Computed values

compound & space group & system & functional & calculated bandgap [eV] & experiment \\
\hline
TiRu2In & Fm-3m & - & rev-vdW-DF2 & 0.00 & - \\
Cu$_5$In & #189 & - & WC & 0.00 & - \\
FrRb$_3$Br$_4$ & #65 & - & r2SCAN+D3(BJ)+SOC & 4.54 & - \\
Zr$_2$Mo$_2$CN & #10 & - & HSE06 hybrid DFT & 0.00 & - \\
ZnSbP & P1 & - & HSEsol & 0.17 & - \\
r-BN & R3m & -2% uniaxial strain along [11-20] & DD-RSH-CAM & 6.39 & unstrained BN (3-layer polytype, R3m): optical gap = 5.95 eV (8 K, micro-photoluminescence) \\
perovskite KZnF3 & Pm-3m & - & rSCAN & 4.58 & - \\
Zn$_4$SSe$_3$ & #215 & P = 6 GPa & DD-r2SCANH & 3.23 & - \\